Simulation summary

According to HSEsol, Zn7BeSr16P16 (P1, #1) has a formation energy from the elements of -1.1 eV/atom.

According to r²SCAN, Ga7AlSb8 (F-43m) has a V/N of 29 Å^3/atom.

According to the RPA on formation and cohesion (on r²SCAN's orbitals), Pd5Ge2 (C2/c, #15) has a formation energy from exact exchange plus RPA correlation (EXX+RPA) of -0.44 eV/atom and an E_coh (RPA) of 4.10 eV/atom.

At the r²SCAN level, SnHf3O8 (P1, #1) shows a shear elastic modulus of 91 GPa and an E of 239 GPa.

According to r²SCAN, Al2Hf4CN (P-3m1, #164) has a V/N of 16 Å^3/atom.

At the HSE06 level, Ag4SnSe5 (I4/m) shows a calculated bandgap energy of 0.0 eV.

According to r²SCAN+rVV10, La2ZnO4 (Cmce) has a density of 6.97 g cm⁻³, a decomposition energy (negative if stable) of 43 meV atom⁻¹ and a cohesive energy of the solid of 6.18 eV/atom.

According to r²SCAN+rVV10, CaBi2Te4 (R-3m) has a density of 6.67 g cm⁻³, a decomposition energy (negative if stable) of 23 meV atom⁻¹ and a cohesive energy of the solid of 3.19 eV/atom.

At the r²SCAN level, rhombohedral barium bismuthate shows a calculated min. direct gap of 1.32 eV.

At the r²SCAN level, SnNb (P6_3/mmc, #194) shows a formation energy from the elements of 0.2 eV/atom.

According to r²SCAN, Mn3MoB4 (Pm, #6) has a density of 6.97 g cm⁻³, a decomposition energy (negative if stable) of 24 meV atom⁻¹, a cohesive energy of the solid of 5.47 eV/atom and a Fermi-level density of states of 0.24 per eV per atom.

According to isotropic Eliashberg theory in r²SCAN, Ti3GaN2 (P6_3/mmc, #194) has a T_c obtained from the isotropic Eliashberg equations with the r²SCAN functional of 5.4 K.

According to r²SCAN, a dilute Mg solute in MoB3 (R-3m) has a Mg solution energy E_sol of 0.84 eV, a solution energy of Mg referenced to its chemical potential at saturation of 2.19 eV and a volume change per Mg solute atom of 3.0 Å³.

According to r²SCAN, AgZn2AlSe4 (I-42m) has a density of 5.11 g cm⁻³, a decomposition energy (negative if stable) of 10 meV atom⁻¹ and a cohesive energy of the solid of 3.22 eV/atom.

According to r²SCAN, Pt6PdSc (P4/mmm, #123) has a net spin moment of 0.0 μB/atom.

According to r²SCAN, the CdPd3Zr2(111) surface (P4mm, #99) has a surface energy of 1.6 J/m2.

According to HSE06, spinel cadmium indium sulfide has a calculated bandgap energy of 2.2 eV. In experiments on CdIn2S4 (Fd-3m), the band gap is 2.3 eV (thiospinel, powder, UV-vis/NIR diffuse reflectance).

At the r²SCAN+U level, Ta16CrNi7O48 (C2/m, #12) shows a V/N of 11 Å^3/atom.

According to r²SCAN+rVV10, Sb8Te9 (R-3m, #166) has an elongation of the equilibrium morphology of 1, an equilibrium morphology flatness of 2.31, a dominant facet family's share of the equilibrium crystal shape (ECS) area of 50 %, an average surface energy of the equilibrium crystal shape of 0.296 J/m2, a formation energy of a 5-nanometer particle of -0.027 eV/atom and a sphericity of the Wulff shape of 0.82.

According to RPBE, the (-111) surface of Ti9O17 (P-1) (slab: large) has a RPBE-calculated adsorption energy E_ads for CO of -0.276 eV.

According to HSE06, InCd2LiS4 (Pmn2_1, #31) has a calculated bandgap energy of 2.8 eV.

According to r²SCAN+rVV10, Sn2CuSb3 (Cc, #9) has a K_0 of 52 GPa.

According to r²SCAN+rVV10, the AgSb15Si16Te48(0001) surface (R3, #146) has a surface energy of 0.1 J/m2.

According to r²SCAN, GaCa3N3 (P6_3/m, #176) has a shear elastic modulus of 57 GPa and an E of 140 GPa.

At the r²SCAN level, Sr9Ca17PbO27 (R3m) shows a density of 4.32 g cm⁻³, a decomposition energy (negative if stable) of 34 meV atom⁻¹ and a cohesive energy of the solid of 5.46 eV/atom.

At the an optimally tuned hybrid (PBE-based) level, stannite-type silver zinc tin sulfide shows an optimally tuned short-range exact-exchange fraction of 26.7 % and a spatial spread of the Wannier orbital on which the hybrid functional is tuned of 2.10 Å².

At the r²SCAN level, brannerite-type ZnV2O6 (C2/m) shows a density of 4.36 g cm⁻³, a decomposition energy (negative if stable) of 5 meV atom⁻¹ and a cohesive energy of the solid of 5.43 eV/atom. When ZnV2O6 (C2) is measured, the density is 4350 kg/m³, or 4.35 g/cm³.

According to r²SCAN+rVV10, SrSb2 (C2/m, #12) has a net spin moment of 0.0 μB/atom.

According to r²SCAN, Os2Ta2Tb (I4/mmm, #139) has a V/N of 20 Å^3/atom.

At the r²SCAN level, the (11-21) surface of C40 TiSi2 (P6222) shows a surface energy of 1.8 J/m2.

According to r²SCAN+rVV10, the (100) surface of BeCdGe2As4 (I-4) has an E_vac − E_VBM of 5.0 eV.

According to r²SCAN, cadmium phosphate (P2_1/c, #14) has a density of 5.05 g cm⁻³, a decomposition energy (negative if stable) of -50 meV atom⁻¹ and a cohesive energy of the solid of 4.54 eV/atom. In the lab, Cd3(PO4)2 (P21/c) shows a density of 5.17 g/cm³.